Computed values

Task: estimate the PET-OMAD-S (machine-learned potential) result for Sr5Al9 (R-3m, No. 166) (ε_biax = +2% in the (0001) plane).
Answer: mean atomic volume 25.3 Å^3/atom
Experimentally, unstrained Sr5Al9 (R-3m) has a volume of 25.47 Å³/atom (diffraction).

Task: estimate the Tersoff (force field) result for C3Si (P-4m2) (-1% biaxial strain in the (001) plane).
Answer: mean atomic volume 8.7 Å^3/atom

Q: What does PBEsol give for AgCuAl2 (P4mm, No. 99) (-1.5% axial strain in the [100] direction)?
A: The mean atomic volume is 14.8 Å^3/atom.

Task: estimate the PBE result for β-Sn3N4 (P63/m).
Answer: mean atomic volume 17.2 Å^3/atom

Task: estimate the PBEsol result for Ag2CoSnS4 (Fmm2).
Answer: mean atomic volume 21.4 Å^3/atom

Q: What does PBEsol give for NbMo3O8 (Cmmm, No. 65)?
A: The mean atomic volume is 11.1 Å^3/atom.

Q: What does Tersoff (force field) give for SiO2 (P6_322, No. 182)?
A: The mean atomic volume is 16.5 Å^3/atom.
In experiments on SiO2 (P3121), the volume is 12.56 Å³/atom (diffraction).

Q: What does PET-OMat-S (machine-learned potential) give for L10 MnPt (remark: doubtful: it relaxed to a cell whose proportions differ from the given one's by over 8%)?
A: The mean atomic volume is 15.0 Å^3/atom.
Experimentally, it has a volume of 13.79 Å³/atom (diffraction).